Calculated properties

Within rev-vdW-DF2, GaSCl in P21/m is found to have an energy relative to the R3m structure of 24.75 meV/atom.
Cu4IrNiAl6 in P4mm was studied in SevenNet-l3i5 (machine-learned potential) (remark: without LO-TO splitting), where its highest zone-center phonon frequency equals 395 cm-1.
Within PBEsol, CoAg in R$\bar{3}$m (+1.6% equibiaxial strain in (0001), other strain components zero) (remark: doubtful) is found to have a magnetocrystalline anisotropy (positive for an easy axis) of -0.095 meV/atom.
Within non-SCC DFTB+LJ (tight binding), C$_{18}$H$_{12}$F$_{4}$ in P$\bar{1}$ (-1% strain applied along the [010] axis) (remark: doubtful) is found to have a mean electron effective mass of 6.02 m_e.
Within r2SCAN, Fe$_{7}$Al in Fm$\bar{3}$m is found to have a volume of 12.1 Å³/atom.
Within rev-vdW-DF2, VPt$_{3}$Se$_{6}$Te$_{2}$ in P3m1 (under uniaxial strain of +2% in the [11$\bar{2}$0] direction, other dimensions fixed) is found to have a spin polarisation near the Fermi level of 46.34 %, a largest spin moment on one atom of 1.691 μB, an energy relative to the unstrained cell of 3.394 meV/atom and a uniaxial stress, positive in tension of 2.607 GPa.
Within vdW-DF2, SnGeO$_{4}$ in I$\bar{4}$ is found to have a calculated smallest direct gap of 2.413 eV.
Within HSE06, Mg5HgS4Se2 in P3m1 is found to have a calculated smallest direct gap of 2.263 eV and a median energy of the optical transitions of 7.523 eV.
RuTeCl in P1 was studied in r2SCAN+rVV10, where its formation energy equals -0.34 eV/atom.
Within PBEsol, post-aragonite SrCO3 in Pmmn is found to have a calculated band gap of 4.50 eV.
Within PBEsol+SOC, Co$_{3}$Pt$_{2}$ in P$\bar{3}$m1 (+1.5% equibiaxial strain in (0001), other strain components zero) is found to have a net magnetic moment of 1.09 μB/atom.
Within r2SCAN, Ru$_{2}$NiSi$_{2}$ in P3m1 (remark: doubtful: it includes the strain energy of another functional's geometry) is found to have a formation energy of 0.03 eV/atom.
Within r2SCAN, Cu2HgSnSe2Te2 in P1 is found to have a volume of 27.4 Å³/atom.
Within PBEsol, Y$_{6}$ScInN$_{8}$ in P2/m (-0.8% strain applied along the [100] axis) is found to have a volume of 13.6 Å³/atom.
KLaFeCl$_{6}$ in P312 was studied in r2SCAN, where its density equals 2.692 g/cm³, its mean distance to the nearest neighbour equals 2.598 Å, its lattice constant a equals 6.864 Å, its lattice constant c equals 6.749 Å and its mean distance from the La site to its 6 nearest neighbours equals 2.793 Å.
Within B3LYP, In$_{4}$BP$_{5}$ in I$\bar{4}$m2 is found to have a calculated smallest direct gap of 1.394 eV.
Sb2AuTe4 in P3m1 was studied in LDA, where its volume equals 30.3 Å³/atom.
HfZnGa in P6$_{3}$/mmc was studied in PET-OMat-S (machine-learned potential) (remark: without LO-TO splitting), where its highest zone-center phonon frequency equals 240 cm-1.
Li$_{5}$BiO$_{5}$ in C2/m was studied in HSE06, where its volume equals 10.4 Å³/atom. Experiment gives Li5BiO5 (Cm) a volume of 10.52 Å³/atom (diffraction).
Within r2SCAN, Ga$_{3}$B$_{3}$As$_{4}$P$_{2}$ in P3m1 is found to have a volume of 17.3 Å³/atom.
ZrRu$_{8}$ in I4/mmm was studied in PBEsol, where its volume equals 14.2 Å³/atom.
Within rev-vdW-DF2, GeIn$_{4}$STe$_{6}$ in P$\bar{3}$m1 is found to have a volume of 29.5 Å³/atom.
Within SevenNet-l3i5 (machine-learned potential), CoCu$_{5}$Ni$_{2}$ in I4/mmm is found to have an elastic constant C44 of 90.74 GPa, a Poisson's ratio (Hill average) of 0.347, a longitudinal speed of sound in a polycrystal of 5.109 km/s, a transverse speed of sound in a polycrystal of 2.470 km/s and an elastic Debye temperature of 367.5 K.
Within r2SCAN, Ti$_{4}$FeAl$_{5}$ in P4/mmm is found to have a volume of 15.2 Å³/atom.
Within r2SCAN, the strontium zirconium iridium oxide Sr2ZrIrO6 in C2/m (at 2 GPa) is found to have a density of states within about 0.2 eV of the Fermi level of 0.340 states/eV per atom, a spin polarisation near the Fermi level of -90.64 % and a largest spin moment on one atom of 0.522 μB.
Within PBEsol+DMFT, PdCoPt$_{4}$ in Pmmm is found to have a largest lasting moment of a d shell in the paramagnet of 1.454 μB, a largest instantaneous moment of a d shell of 1.871 μB and a mass enhancement of the quasiparticles of 2.009.
Within PBEsol, UFe2Si2 in I4/mmm is found to have a formation energy of -0.55 eV/atom.
vacancy-ordered double perovskite Rb$_{2}$SeBr$_{6}$ (+1.2% strain applied along the [111] axis) was studied in TASK (remark: doubtful), where its mean electron effective mass equals 0.58 m_e.
VBr$_{2}$I in Ama2 (moments aligned in the same direction) was studied in r2SCAN+D3(BJ), where its largest spin moment on one atom equals 1.897 μB.
SnSb$_{2}$O$_{6}$ in C2/c ((001) in-plane biaxial strain of -0.8%) was studied in PBEsol, where its volume equals 12.7 Å³/atom.
Ti$_{2}$Ta$_{2}$W$_{2}$C$_{3}$ in C2/m was studied in MACE-MPA-0 (machine-learned potential), where its lowest optical phonon at the zone centre (negative if imaginary) equals 95.64 cm⁻¹.
La$_{4}$ZnAg$_{5}$ in Amm2 was studied in PET-MAD-S 1.6 (machine-learned potential), where its lowest optical phonon at the zone centre (negative if imaginary) equals 33.33 cm⁻¹.